Calculated properties

Crystal; Space group; System; expt.; Method; Result
ordered Hf0.25Zr0.75O2; Amm2; neutral point defect Va_{Zr} (site 2 of 2), supercell of 24 atoms; -; HSE06@PBE; "calculated max. energy gap near EF 3.256 eV; calculated electronic gap between occupied and empty levels 1.516 eV; total spin moment ms of the cell 4 μB; maximum local spin moment 0.419 μB"
Mg2GeSiO6; R3; -; -; HSE06@PBE; "calculated max. energy gap near EF 6.206 eV; calculated electronic gap between occupied and empty levels 6.206 eV"
zinc telluride; R3m; (111) biaxial strain, ε∥ = +2%; unstrained ZnTe (sphalerite, F-43m): band gap = 2.2 eV; r2SCAN meta-GGA; "calculated max. energy gap near EF 1.397 eV; calculated electronic gap between occupied and empty levels 1.397 eV"
GaAlO3; R-3; neutral point defect O_{i}, supercell of 40 atoms; GaAlO3 (alloy, R-3c): band gap = 6.45 eV (film, XPS energy-loss onset); GGA-PBE; "calculated max. energy gap near EF 3.595 eV; calculated electronic gap between occupied and empty levels 3.595 eV"
ordered In0.5Al0.5N; P3m1; point defect Zn_{In} (site 2 of 2), 1 of 8 replaced; In0.5Al0.5N (alloy, wurtzite, P63mc): optical gap = 2.56 eV (film, sputtered on sapphire, degenerate n-type 10^20-10^21 cm-3, Burstein-Moss shifted); LAK; "calculated max. energy gap near EF 1.532 eV; calculated electronic gap between occupied and empty levels 0.000 eV"
CaH12O6I2; P321; point defect Se_{I}, 1 of 4 replaced; -; GGA-PBE; "calculated max. energy gap near EF 2.276 eV; calculated electronic gap between occupied and empty levels 0.324 eV"
B6C3SeS2; -; point defect Te_{S} in a sheet, 1 of 6 replaced; -; HSE06 hybrid DFT; "calculated max. energy gap near EF 1.593 eV; calculated electronic gap between occupied and empty levels 1.593 eV"
ordered Ge0.5Si2.5N4; I-4; neutral point defect Va_{Si} (site 2 of 2), supercell of 28 atoms; -; r2SCAN+D3(BJ)-ATM; "calculated max. energy gap near EF 2.374 eV; calculated electronic gap between occupied and empty levels 0.421 eV"
lead hafnate; Pbam; neutral point defect Va_{Pb} (8-fold site), supercell of 40 atoms; undoped PbHfO3 (perovskite, Pbam): band gap = 3.4 eV (optical measurement); vdW-DF-C09; "calculated max. energy gap near EF 2.930 eV; calculated electronic gap between occupied and empty levels 0.000 eV"
MgZn2O3; P3m1; -; MgZn2O3 (alloy, P63mc): band gap = 3.99 eV (film, optical transmission); r2SCAN0; "calculated max. energy gap near EF 3.941 eV; calculated electronic gap between occupied and empty levels 3.941 eV"
TiSi3O8; Cmmm; neutral point defect Va_{O} (site 2 of 3), supercell of 24 atoms; -; r2SCAN+rVV10; "calculated max. energy gap near EF 1.271 eV; calculated electronic gap between occupied and empty levels 1.078 eV"
Al7P2As2Sb3; Cm; point defect Se_{As} (site 1 of 2), 1 of 6 replaced; -; HSE06 hybrid DFT; "calculated max. energy gap near EF 0.586 eV; maximum local spin moment 0.026 μB"